hybrid DFT (HSE06) gives the point defect Lu(Sr) in CaSrTe4 (space group P4/nbm) (Lu doping level: 25%) a calculated widest gap near the Fermi level of 0.613 eV and a calculated gap between filled and empty levels of 0.000 eV.
DFT (PBEsol) gives Au2MnSn6 (space group Immm) a lattice constant a of 4.516 Å, a lattice constant b of 6.570 Å, a lattice constant c of 14.26 Å, a density of 9.112 g/cm³, a mean distance to the nearest neighbour of 2.788 Å and a shortest distance between two atoms of 2.770 Å.
AM05 gives the point defect Al(Cu) in chalcopyrite CuGaS2 (on 1 of 10 sublattice sites) (remark: doubtful: it includes the strain energy of another functional's geometry) a substitution energy of 1.7 eV.
DFT (r2SCAN) predicts that the neutral point defect V(Ge) (site 2 of 5) in Ge15Si (space group Fmm2) (cell size N_atoms = 32) has a mean outward shift of the defect site's first shell of neighbours of -0.257 Å and a largest shift of a host atom of 0.276 Å.
PET-MAD-S 1.6+D3(BJ) (machine-learned potential) predicts that the (11-20) surface of BiSF (space group P63mc) (8.1 Å film) has a surface energy of 0.6 J/m².
DFT (r2SCAN) predicts that the point defect S(O) (5-fold site) in CsIO3 (space group Pmn21) (on 1 of 18 sublattice sites) has a calculated widest gap near the Fermi level of 3.205 eV and a calculated gap between filled and empty levels of 3.205 eV. Measurements on undoped CsIO3 (R3m) find a band gap of 4.2 eV (powder).
HISS gives InRh5Sc4 (space group P4/mmm) a calculated band gap of 0.0 eV.
r²SCAN+SOC gives the (100) face of As2BaMgSr (space group Cmc21) (film 9.0 angstroms in thickness) (remark: doubtful: it includes the strain energy of another functional's geometry) a surface energy of 0.9 J/m².
hybrid DFT (HSE06) gives the point defect Pt(Ni) (next to 6 Al and 7 Ni) in Al3Ni5 (space group Cmmm) (on 1 of 20 sublattice sites) a substitution energy of -0.9 eV.
DFT (r2SCAN) predicts that the point defect Cu(Zn) (site 3 of 3) in CdO7Zn6 (space group Imm2) (on 1 of 12 sublattice sites) has a lattice constant a of 3.292 Å, a lattice constant b of 23.36 Å, a lattice constant c of 4.471 Å, a mean distance from the doped site to its 4 nearest neighbours of 1.970 Å and a change in volume per atom of -0.423 %.
DFT (r2SCAN) gives the point defect Bi(S) (site 1 of 4) in CdSSeZn (space group Pm) (Bi doping level: 25%) a lattice constant a of 7.262 Å, a lattice constant b of 3.973 Å, a lattice constant c of 13.94 Å, a mean distance from the doped site to its 4 nearest neighbours of 2.786 Å and a change in volume per atom of 4.837 %.
DFT-LDA predicts that the (010) surface of In5P4Sb (space group Imm2) (10.6 Å film) has an electron affinity of 4.4 eV.
hybrid DFT (HSE06) predicts that a neutral Hg-on-Pd antisite (next to 6 Hg and 3 La) in LaPdHg (space group P31m) (27-atom cell) has a density of states within about 0.4 eV of the Fermi level of 0.565 states/eV per atom.
DFT (r2SCAN) predicts that the point defect Al(Fe) in Ba2FeO6W double perovskite (space group Fm-3m) (on 1 of 4 sublattice sites) has a lattice constant a of 8.065 Å, a mean distance from the doped site to its 6 nearest neighbours of 2.004 Å and a change in volume per atom of -1.039 %.
WC gives the (100) face of Ga3MgPt (space group I4mm) (film 7.6 angstroms in thickness) a work function of 3.8 eV.
DFT (r2SCAN) predicts that the (0001) face of Ca3N3W (space group P63/m) (film 10.0 angstroms in thickness) (remark: doubtful) has a work function of 2.9 eV.
vdW-DF2 gives a neutral C interstitial in SrGaSi (space group I41md) (30-atom cell, from the pure elements) (remark: doubtful: it includes the strain energy of another functional's geometry) a formation energy of 1.8 eV.
DFT-LDA predicts that the neutral point defect V(La) in AlGeLaO5 (space group C2/c) (relative to the pure elements, supercell of 32 atoms) (remark: doubtful: it includes the strain energy of another functional's geometry) has a formation energy of 14.0 eV.
DFT (PBEsol) predicts that Ga3N2P (space group Cmc21) has a formation energy of -0.4 eV per atom.
DFT (r2SCAN) gives the (11-20) face of NiTe (space group R3m) (film 15.5 angstroms in thickness) a surface energy of 0.5 J/m².
DFT-LDA gives the (101) face of Ca4PSn (space group P4/mmm) (film 16.4 angstroms in thickness) a work function of 2.1 eV.
DFT (r2SCAN) predicts that the (100) face of AlAu8 (space group C2/m) (film 8.8 angstroms in thickness) has a work function of 4.9 eV.
DFT (r2SCAN) gives the point defect P(N) (site 2 of 2) in MoN6Sc5 (space group C2/m) (on 1 of 18 sublattice sites) a lattice constant a of 5.507 Å, a lattice constant b of 9.523 Å, a lattice constant c of 5.507 Å, a mean distance from the doped site to its 6 nearest neighbours of 2.386 Å and a change in volume per atom of 3.393 %.
DFT (PBEsol) gives the (100) face of CoFeMnNi (space group I-4m2) (film 5.2 angstroms in thickness) a density of states within about 0.2 eV of the Fermi level of 1.401 states/eV per atom, a spin polarisation near the Fermi level of -46.67 % and a largest spin moment on one atom of 3.648 μB.